Calculated properties

We ran DFT (PBE) on Na₃TaNb₂O₉ [P3̄m1] and found that its unit cell dimension a is 5.623 Å, its unit cell dimension c is 6.887 Å, its volumetric mass density is 5.105 g/cc, its average nearest-neighbor distance is 2.150 Å, its distance from sodium to the closest atom in its first coordination shell is 2.801 Å and its largest Na–ligand distance in the first coordination shell is 2.823 Å.

We ran DFT (PBE) on CsBaClI₂ [P4/mmm] and found that its volumetric mass density is 3.317 g/cc, its average nearest-neighbor distance is 3.472 Å, its unit cell dimension a is 6.851 Å, its unit cell dimension c is 5.966 Å and its average of the 6 shortest interatomic distances from the Ba site is 3.278 Å.

When GaGeSbSe₄ [I4̄m2] is calculated with DFT (LDA), the volumetric mass density is 6.038 g/cc, the average nearest-neighbor distance is 2.667 Å, the unit cell dimension a is 5.488 Å, the unit cell dimension c is 10.59 Å and the mean first-shell distance at the Se site is 2.724 Å.

When Sm3InN [Pm-3m] is calculated with PET-OMat-S (machine-learned potential), the atomic volume is 24.3 A^3/atom. In the lab, it shows a volume of 23.64 Å³/atom (diffraction).

We ran SevenNet-0+D3(BJ) (machine-learned potential) on Ga3AlN4 [P-43m] (+1% uniaxial strain along [111]) and found that its energy relative to the unstrained structure is 1.166 meV/atom and its longitudinal stress in uniaxial tension (+) or compression (−) is 3.328 GPa.

We ran DFT (PBE) on FeIn₂ [Fmmm] (on the lattice of FeSn2) and found that its net magnetization is 0.00 Bohr magnetons per atom.

We ran WC on Pb₃GeSe₄ [P4/mmm] (remark: doubtful: it includes the strain energy of another functional's geometry) and found that its enthalpy of formation is -0.42 eV per atom.

When lead zirconate [P4mm] is calculated with hybrid DFT (HSE06), the calculated Eg^dir is 3.727 eV.

We ran DFT (r2SCAN) on NaCl-type molybdenum mononitride (remark: doubtful: it includes the strain energy of another functional's geometry) and found that its enthalpy of formation is -0.08 eV per atom. When MoN (phase not stated) is measured, the formation enthalpy is -17 kcal/mol.

We ran DFT (PBE) on In₂Ga₅AlN₈ [P3m1] (-1.6% biaxial strain in the (0001) plane) and found that its hole conductivity effective mass (directional harmonic mean) is 0.571 m₀, its energy relative to the unstrained structure is 7.152 meV/atom and its mean in-plane normal stress in the tension-positive convention is -5.713 GPa.

When wurtzite boron nitride is calculated with DFT (r2SCAN), the single-crystal elastic constant C33 is 1064 GPa, the single-crystal elastic constant C44 is 348.6 GPa, the Poisson's ratio (Hill) is 0.116, the empirically predicted hardness HV is 60.98 GPa, the aggregate compressional wave velocity VP is 16.33 km s⁻¹ and the transverse acoustic velocity vT in polycrystalline form is 10.77 km s⁻¹. In experiments on BN (P63mc), the Knoop hardness is 34 GPa (wurtzite (w-BN)), the longitudinal speed of sound is 16000 m/s, or 16 km/s (wurtzite, orientational average, inelastic X-ray scattering) and the transverse speed of sound is 11450 m/s (wurtzite, orientational average, inelastic X-ray scattering). In experiments on BN (F-43m), the Poisson's ratio is 0.12 (single crystal, dense-aggregate value from single-crystal elastic constants).

We ran DFT (PBEsol) on a free-standing 2D crystal of CdPSe₃ and found that its CBM depth below vacuum is 4.18 eV.

When ScPb₂NbO₆ [Pmm2] (+1.5% shear strain between [010] and [001]) is calculated with SevenNet-0 (machine-learned potential) (remark: doubtful: the cells may differ in a second way, such as a distortion that only some of them made, so their differences needn't come from the stated change), the energy relative to the unstrained structure is 0.379 meV/atom and the shear stress τ is 0.564 GPa.

When TiHfO4 [Cmmm] (+1.6% biaxial strain in the (001) plane) is calculated with DFT (PBE), the CBM effective mass is 0.96 m₀.

We ran DFT (PBE) on Be12Ti [I4/mmm] (+2.25% biaxial strain in the (100) plane, other dimensions held) (remark: doubtful) and found that its energy relative to the unstrained structure is 8.903 meV/atom.

We ran SevenNet-0 (machine-learned potential) on HfNiGe2 [Pmn21] and found that its enthalpy of formation is -0.44 eV per atom.

When InAl₂P₃ [P3m1] (-2.4% biaxial strain in the (0001) plane) is calculated with PET-OMAD-S (machine-learned potential), the atomic volume is 21.3 A^3/atom.

When cubic gallium arsenide is calculated with DFT (LDA), the compression modulus is 73 GPa. Experimentally, it has a bulk modulus of 75 GPa (cubic).

When cassiterite (tin dioxide) is calculated with DFT (PBE), the G_VRH is 84.36 GPa, the VRH Young's modulus is 217.8 GPa, the single-crystal elastic constant C11 is 210.6 GPa, the single-crystal elastic constant C12 is 142.1 GPa, the single-crystal elastic constant C13 is 129.1 GPa and the single-crystal elastic constant C33 is 379.0 GPa. When SnO2 (P42/mnm) is measured, the shear modulus is 101.8 GPa (single crystal, average of measured elastic constants), the Young's modulus is 263 GPa (298 K), the C11 is 262 GPa (single crystal, ultrasonic pulse superposition), the C12 is 177.2 GPa (single crystal), the C13 is 155.5 GPa (single crystal) and the C33 is 449 GPa (single crystal, ultrasonic pulse superposition).

When CuGaCl2Br2 [Cm] is calculated with PBEsol0, the calculated electronic band gap is 2.75 eV.

We ran PET-MAD-S 1.6 (machine-learned potential) on LaIn2Sn [P4/mmm] (on the lattice of LaSnPb2) and found that its G_VRH is 17.95 GPa, its VRH Young's modulus is 45.37 GPa, its single-crystal elastic constant C11 is 59.33 GPa, its single-crystal elastic constant C12 is 26.08 GPa, its single-crystal elastic constant C13 is 18.87 GPa and its single-crystal elastic constant C33 is 45.75 GPa.

When KNaMn₂F₇ [Imma] is calculated with DFT (r2SCAN), the calculated lowest unoccupied minus highest occupied band energy on the Brillouin-zone sampling grid (can exceed the band gap, 0 if smaller than 0.1 eV) is 0.17 eV.

When Au₂Ga₂S₃Se [Pm] is calculated with DFT (PBE), the atomic volume is 19.4 A^3/atom.

When Pb3Hf2S7 [I4/mmm] is calculated with PET-OMat-S (machine-learned potential), the atomic volume is 25.1 A^3/atom.